We ran DFT-r2SCAN on Ga3AlN4 (space group Pm, no. 6) and found that its lattice thermal conductivity in its best direction at 300 K by the Boltzmann equation in r2SCAN is 164.85 W/(m K).

When Ra4OF6 (space group P42/nmc) is calculated with DFT-r2SCAN, the lattice thermal conductivity in its best direction at 300 K by the Boltzmann equation in r2SCAN is 3.99 W/(m K).

When CaHf(BO3)2 (space group R-3) is calculated with DFT-r2SCAN, the lattice thermal conductivity in its best direction at 300 K by the Boltzmann equation in r2SCAN is 7.74 W/(m K).

When CsNaHfTe3 (space group C2/c) is calculated with DFT-r2SCAN, the lattice thermal conductivity in its best direction at 300 K by the Boltzmann equation in r2SCAN is 0.66 W/(m K).

When ScNb3O9 (space group P2_1/m, no. 11) is calculated with DFT-r2SCAN, the lattice thermal conductivity in its best direction at 300 K by the Boltzmann equation in r2SCAN is 4.37 W/(m K).

We ran r²SCAN+rVV10 on Cu2ZnSiTe4 (space group I-4, no. 82) and found that its lattice thermal conductivity in its best direction at 300 K by the Boltzmann equation in r2SCAN is 8.83 W/(m K).

When Ga2GeSe (space group I-42d) is calculated with r²SCAN+rVV10, the lattice thermal conductivity in its best direction at 300 K by the Boltzmann equation in r2SCAN is 10.77 W/(m K).

When Mg2CdTe3 (space group Imm2, no. 44) (temperature: 300) is calculated with r²SCAN+rVV10, the lattice thermal conductivity in its best direction at 300 K by the Boltzmann equation in r2SCAN is 6.23 W/(m K), the mean lattice thermal conductivity with one isotope of each element at 300 K by the Boltzmann equation in r2SCAN is 5.56 W/(m K), the share of the heat-carrying phonons' scattering that is by four-phonon collisions at 300 K by the Boltzmann equation in r2SCAN is 18.9 %, the free path beyond which half of the heat is carried at 300 K by the Boltzmann equation in r2SCAN is 141.3 nm, the lattice thermal conductivity along a at 300 K by the Boltzmann equation in r2SCAN is 6.23 W/(m K) and the lattice thermal conductivity along b at 300 K by the Boltzmann equation in r2SCAN is 4.92 W/(m K).

We ran r²SCAN+rVV10 on BiGa2Se4 (space group P4/nnc, no. 126) and found that its lattice thermal conductivity in its best direction at 300 K by the Boltzmann equation in r2SCAN is 4.71 W/(m K).

We ran r²SCAN+rVV10 on Zn3Te2Se (space group Cc, no. 9) and found that its lattice thermal conductivity in its best direction at 300 K by the Boltzmann equation in r2SCAN is 11.40 W/(m K).

When titanium(IV) carbonate (space group Pa-3, no. 205) (temperature: 300) is calculated with DFT-r2SCAN, the lattice thermal conductivity in its best direction at 300 K by the Boltzmann equation in r2SCAN is 1.40 W/(m K), the mean lattice thermal conductivity with one isotope of each element at 300 K by the Boltzmann equation in r2SCAN is 1.40 W/(m K), the share of the heat-carrying phonons' scattering that is by four-phonon collisions at 300 K by the Boltzmann equation in r2SCAN is 32.0 %, the free path beyond which half of the heat is carried at 300 K by the Boltzmann equation in r2SCAN is 3.1 nm, the lattice thermal conductivity along a at 300 K by the Boltzmann equation in r2SCAN is 1.40 W/(m K) and the lattice thermal conductivity along b at 300 K by the Boltzmann equation in r2SCAN is 1.40 W/(m K).

We ran r²SCAN+rVV10 on CdAlBiTe (space group Pmn2_1, no. 31) (temperature: 300) and found that its lattice thermal conductivity in its best direction at 300 K by the Boltzmann equation in r2SCAN is 5.42 W/(m K), its mean lattice thermal conductivity with one isotope of each element at 300 K by the Boltzmann equation in r2SCAN is 4.36 W/(m K), its share of the heat-carrying phonons' scattering that is by four-phonon collisions at 300 K by the Boltzmann equation in r2SCAN is 22.7 %, its free path beyond which half of the heat is carried at 300 K by the Boltzmann equation in r2SCAN is 115.8 nm, its lattice thermal conductivity along a at 300 K by the Boltzmann equation in r2SCAN is 5.42 W/(m K) and its lattice thermal conductivity along b at 300 K by the Boltzmann equation in r2SCAN is 3.49 W/(m K).

We ran DFT-r2SCAN on MgGeTeO6 (space group P4_2nm, no. 102) (temperature: 300) and found that its lattice thermal conductivity in its best direction at 300 K by the Boltzmann equation in r2SCAN is 26.14 W/(m K), its mean lattice thermal conductivity with one isotope of each element at 300 K by the Boltzmann equation in r2SCAN is 24.34 W/(m K), its share of the heat-carrying phonons' scattering that is by four-phonon collisions at 300 K by the Boltzmann equation in r2SCAN is 2.4 %, its free path beyond which half of the heat is carried at 300 K by the Boltzmann equation in r2SCAN is 92.2 nm, its lattice thermal conductivity along a at 300 K by the Boltzmann equation in r2SCAN is 22.20 W/(m K) and its lattice thermal conductivity along b at 300 K by the Boltzmann equation in r2SCAN is 22.20 W/(m K).

We ran r²SCAN+rVV10 on CsLaCdTe3 (space group Cmcm) and found that its lattice thermal conductivity in its best direction at 300 K by the Boltzmann equation in r2SCAN is 1.35 W/(m K).

When MgCd3Se4 (space group P-43m, no. 215) is calculated with r²SCAN+rVV10, the lattice thermal conductivity in its best direction at 300 K by the Boltzmann equation in r2SCAN is 4.73 W/(m K).

We ran r²SCAN+rVV10 on chalcopyrite zinc silicon diarsenide (space group I-42d, no. 122) and found that its lattice thermal conductivity in its best direction at 300 K by the Boltzmann equation in r2SCAN is 23.60 W/(m K).

When InGeTe3 (space group R-3, no. 148) (temperature: 300) is calculated with r²SCAN+rVV10, the lattice thermal conductivity in its best direction at 300 K by the Boltzmann equation in r2SCAN is 2.23 W/(m K), the mean lattice thermal conductivity with one isotope of each element at 300 K by the Boltzmann equation in r2SCAN is 1.74 W/(m K), the share of the heat-carrying phonons' scattering that is by four-phonon collisions at 300 K by the Boltzmann equation in r2SCAN is 6.5 %, the free path beyond which half of the heat is carried at 300 K by the Boltzmann equation in r2SCAN is 35.9 nm, the lattice thermal conductivity along a at 300 K by the Boltzmann equation in r2SCAN is 2.23 W/(m K) and the lattice thermal conductivity along b at 300 K by the Boltzmann equation in r2SCAN is 2.23 W/(m K). When InGeTe3 (R-3) is measured, the thermal conductivity is 0.75 W/(m K) (polycrystal, 95% dense, 295 K, laser flash).

When γ-dimagnesium silicate is calculated with DFT-r2SCAN, the lattice thermal conductivity in its best direction at 300 K by the Boltzmann equation in r2SCAN is 33.17 W/(m K).

When Cu2ZnSiTe2S2 (space group Fmm2, no. 42) (temperature: 300) is calculated with DFT-r2SCAN, the lattice thermal conductivity in its best direction at 300 K by the Boltzmann equation in r2SCAN is 5.56 W/(m K), the mean lattice thermal conductivity with one isotope of each element at 300 K by the Boltzmann equation in r2SCAN is 4.90 W/(m K), the share of the heat-carrying phonons' scattering that is by four-phonon collisions at 300 K by the Boltzmann equation in r2SCAN is 16.1 %, the free path beyond which half of the heat is carried at 300 K by the Boltzmann equation in r2SCAN is 87.4 nm, the lattice thermal conductivity along a at 300 K by the Boltzmann equation in r2SCAN is 4.86 W/(m K) and the lattice thermal conductivity along b at 300 K by the Boltzmann equation in r2SCAN is 5.56 W/(m K).

When RbAuS3 (space group C2/c, no. 15) is calculated with r²SCAN+rVV10, the lattice thermal conductivity in its best direction at 300 K by the Boltzmann equation in r2SCAN is 0.99 W/(m K).

We ran DFT-r2SCAN on HgCdSeS (space group R3m, no. 160) and found that its lattice thermal conductivity in its best direction at 300 K by the Boltzmann equation in r2SCAN is 1.33 W/(m K).

We ran r²SCAN+rVV10 on CuGaSnS4 (space group I-4, no. 82) and found that its lattice thermal conductivity in its best direction at 300 K by the Boltzmann equation in r2SCAN is 11.93 W/(m K).

When Cu2SiTe3 (space group Cc, no. 9) is calculated with r²SCAN+rVV10, the lattice thermal conductivity in its best direction at 300 K by the Boltzmann equation in r2SCAN is 7.26 W/(m K) and the rise in the lattice thermal conductivity in r2SCAN with dispersion forces at 300 K with one isotope of each element is 1.6 %.

We ran r²SCAN+rVV10 on Mo2TeS3 (space group P3m1, no. 156) and found that its lattice thermal conductivity in its best direction at 300 K by the Boltzmann equation in r2SCAN is 58.60 W/(m K).